calcium selenate (space group No. 88) by DFT (r2SCAN) -> mean atomic volume 12.5 Å³ per atom
HfBiSb (space group No. 28), 2 + 2 superlattice by DFT (PBEsol) -> mean atomic volume 25.0 Å³ per atom
chalcopyrite copper aluminium disulphide by DFT (r2SCAN) -> mean atomic volume 18.3 Å³ per atom [experimental value: volume 18.57 Å³/atom (diffraction)]
PbHfO3 (space group Amm2) by MACE-MPA-0+D3(BJ) (machine-learned potential) -> mean atomic volume 14.4 Å³ per atom [experimental value: PbHfO3 (Pbam): volume 14.10 Å³/atom (100 K, diffraction)]
Sn₂Ge₂SeSTe₂ (space group No. 7), 2 + 2 superlattice by hybrid DFT (HSE06) -> mean atomic volume 27.2 Å³ per atom
Co₄NiPt (space group No. 31), 2 + 2 superlattice by EAM (force field) -> mean atomic volume 11.5 Å³ per atom
tungsten dinitride (space group No. 187) by hybrid DFT (HSE06) -> mean atomic volume 9.4 Å³ per atom [experimental value: WN2 (R-3m): volume 13.18 Å³/atom (diffraction)]
YRhIn₂ (space group No. 63) by PET-OMat-S (machine-learned potential) -> mean atomic volume 22.0 Å³ per atom
KRbCu₂C₄ (space group No. 123), 1 + 1 superlattice by PBEsol+D3 -> mean atomic volume 22.8 Å³ per atom
aluminium diboride (space group No. 191) by PET-OMAD-S (machine-learned potential) -> mean atomic volume 8.5 Å³ per atom
Ba₂AuAs (space group No. 225) by SevenNet-0 (machine-learned potential) -> mean atomic volume 32.9 Å³ per atom
BaMg₂Sb₂ (space group No. 139) by r2SCAN+D3(BJ) -> mean atomic volume 30.3 Å³ per atom [experimental value: BaMg2Sb2 (P-3m1): volume 31.92 Å³/atom (diffraction)]
ZrTiTa₂V₄Ge₄ (space group No. 25), 1 + 1 superlattice by DFT (PBEsol) -> mean atomic volume 15.3 Å³ per atom
TiPtSi₂ (space group No. 63) by r2SCAN+SOC -> mean atomic volume 15.3 Å³ per atom
Ti₃S (space group No. 63) by PET-OMAD-S (machine-learned potential) -> mean atomic volume 14.6 Å³ per atom
Ta₂Si₃ (space group No. 12) by PET-OMat-S (machine-learned potential) -> mean atomic volume 15.3 Å³ per atom